Ba10InAl10Bi in Pmm2, +1.6% biaxial strain in the (001) plane by SevenNet-l3i5 (machine-learned potential) → cell volume per atom 33.6 A^3/atom
W2S3Se, ultrathin sheet by HSE06@PBE → IP 5.71 eV
hexagonal NbSi2 by PBE+rVV10L → mean density of states in a window of roughly ±0.2 eV centred on EF 0.391 states/eV per atom
BaPbTi2O6 in Pmm2 by PBE (remark: doubtful: it relaxed to a cell whose proportions differ from the given one's by over 8%) → electron band mass 0.84 m0
La-Ir-Pb compound LaIr3Pb2 in P6/mmm, no. 191 by optB88-vdW → mean density of states in a window of roughly ±0.2 eV centred on EF 0.560 states/eV per atom
ZrHfCl4F4 in P2, no. 3 by PBE+D3(BJ) → cell volume per atom 22.5 A^3/atom
Al3V3N8 (aluminum vanadium nitride) in R-3m, no. 166 by HSE06 → calculated Eg 1.22 eV
SiGe in Fm-3m, no. 225, on the lattice of SiSn by PBE → density of states at the Fermi level 0.578 states/eV per atom
TaNbN2 (tantalum niobium nitride) in C2/m, no. 12, at 6 GPa by r²SCAN → cell volume per atom 10.6 A^3/atom
NbS2 (niobium sulfide), ultrathin sheet by PBEsol → work function 6.05 eV
Ga2TeSe in P-6m2, no. 187, -2.4% uniaxial strain along [11-20] by HSE06 → calculated min. direct gap 0.949 eV; vs observed: GaTe0.5Se0.5 (alloy, monoclinic, C2/m): band gap = 1.8 eV (nanostructure, photoluminescence)
Cd-Pd compound CdPd2 in Fd-3m, no. 227 by PET-MAD-S 1.6 (machine-learned potential) → frequency of the lowest Γ-point optical mode (negative values denote imaginary frequencies) -54.32 1/cm
Cu3Au-type InLa3 in Pm-3m, no. 221 by PBEsol → mean density of states in a window of roughly ±0.2 eV centred on EF 1.308 states/eV per atom, Hill shear modulus 21.42 GPa, Hill-averaged Young's modulus 55.17 GPa, C11 63.55 GPa, C12 33.28 GPa, C44 27.03 GPa
Ga5AlAs6 (gallium aluminum arsenide) in Cm, no. 8 by GFN1-xTB (tight binding) → Debye temperature from elastic constants 284.6 K
Y2Sc3AlN6 in P3m1 by SevenNet-l3i5 (machine-learned potential) → bulk modulus K 181 GPa
GeTiO4 in F-43m, no. 216 by HSE06 → calculated min. direct gap 6.153 eV
TiSnS4 (titanium tin sulfide) in P-3m1, no. 164, +1.6% biaxial strain in the (0001) plane, other dimensions held by LDA → calculated Eg 0.18 eV
TiAl3O6 in R3, +2.25% biaxial strain in the (0001) plane by rev-vdW-DF2 → cell volume per atom 9.5 A^3/atom
NaLaHf2O6 (sodium lanthanum hafnium oxide) in P4/mmm, no. 123, at 9 GPa by PBE → cell volume per atom 13.3 A^3/atom
β′-AgZn in Pm-3m, -1.5% biaxial strain in the (001) plane by PBE (remark: doubtful) → strain energy 2.208 meV/atom
Li2LuCl5 in I4/m by r²SCAN → calculated Eg 5.50 eV
Zr4MoC5 in R-3m, +2.4% uniaxial strain along [0001] by r²SCAN → cell volume per atom 12.6 A^3/atom
PbSn3O4 (lead tin oxide) in Cm, no. 8, at 2 GPa by r2SCAN+rVV10 → electron band mass 0.29 m0
ZrMoN2 (zirconium molybdenum nitride) in P-6m2, no. 187, +2% biaxial strain in the (0001) plane by r²SCAN → mean density of states in a window of roughly ±0.2 eV centred on EF 0.208 states/eV per atom, Fermi velocity averaged over the Fermi surface 2.298 10⁵ m/s
MnTe (manganese telluride) in Cmcm, no. 63, -2.4% uniaxial strain along [010] by PBE → total magnetic moment per atom 0.00 Bohr magnetons per atom
TiSiC2 in P63mc, no. 186 by PBEsol → electron band mass 0.64 m0
Sc2InAlO6 (scandium indium aluminum oxide) in R3, no. 146, R3 order with 100% unlike pairs by PBE → total energy with respect to the R3 configuration with 54% unlike-atom pairs 9.415 meV/atom
CuSnO2, sheet by PBE → mean density of states in a window of roughly ±0.2 eV centred on EF 0.220 states/eV per atom
MnBi2S4, sheet, -1% biaxial strain in its plane by MACE-MPA-0 (machine-learned potential) → strain energy 1.395 meV/atom, average in-plane stress (tensile positive) -1.183 N/m
CrCl3 (chromium chloride), ultrathin sheet, +3% biaxial strain in its plane by PBEsol → frequency of the lowest Γ-point optical mode (negative values denote imaginary frequencies) 100.9 1/cm
BiVSe4 (bismuth vanadium selenide) in P21/m, no. 11, started as P21 by PBEsol → ΔE relative to Cmcm -33.36 meV/atom
Mn3CuAs2 (manganese copper arsenide) in Pnma, no. 62 by PBE → a-axis length 12.62 Å, b-axis lattice constant 3.547 Å, c-axis lattice parameter 7.352 Å; vs observed: a = 13.133, b = 3.823, c = 7.352 Å (diffraction, on the paper's own axes)